Task: estimate the r²SCAN result for CaSiF6 (calcium hexafluorosilicate) (R-3, rhombohedral).
Answer: formation energy per atom -3.77 eV atom⁻¹
As measured, CaSiF6 (tetragonal) has a formation enthalpy of -2824 kJ/mol (298.15 K).

Task: estimate the r²SCAN result for CsAgSe (P4/nmm, tetragonal).
Answer: magnetic moment 0.00 μ_B/atom

Task: estimate the r2SCANh result for LiAlSn2P4 (I-4, tetragonal).
Answer: atomic volume 22.8 Å³ per atom

Q: What does r²SCAN give for EuIrAl3 (I4mm, tetragonal)?
A: The formation energy per atom is -0.64 eV atom⁻¹.

Q: What does r2SCAN+U give for YBi3Fe4O12 (Pm, monoclinic)?
A: The calculated E_gap is 2.27 eV.

Task: estimate the r²SCAN result for Rh2TiAl (P4/mmm, tetragonal).
Answer: magnetic moment 0.00 μ_B/atom

Task: estimate the r2SCAN+rVV10 result for Na2ZnCl4 (I-42m).
Answer: formation energy per atom -1.77 eV atom⁻¹

Task: estimate the r²SCAN result for Zr4FeNi (I422).
Answer: maximum local magnetic moment 1.69 Bohr magnetons, magnetisation μ0M 0.00 T and absolute DOS spin polarization at EF 0.0 %

Q: What does r²SCAN give for NpAsS (P2_1/m, monoclinic) (remark: the magnetic order is undecided)?
A: The maximum local magnetic moment is 3.63 Bohr magnetons, the magnetisation μ0M is 0.70 T, the absolute DOS spin polarization at EF is 53 % and the energetic preference for ferromagnetism over the lowest-lying alternative ordering is 3 meV per magnetic atom.

Task: estimate the PBE0 result for trigonal rubidium hexafluorogermanate.
Answer: atomic volume 16.4 Å³ per atom
Experiment gives Rb2GeF6 (P-3m1) a volume of 15.61 Å³/atom (diffraction).

Task: estimate the r²SCAN result for RhPSe (Pmn2_1, orthorhombic).
Answer: volumetric mass density 6.94 g/cc, formation energy with respect to competing phases 45 meV per atom and cohesive energy (E_coh) 4.50 eV atom⁻¹
When RhPSe (pyrite type, P213) is measured, the density is 7.26 g/cm³ (298 K, ordered, X-ray density).

Q: What does r2SCAN+U give for MgFe(CO3)2 (R-3, rhombohedral)?
A: The magnetic moment is 0.40 μ_B/atom.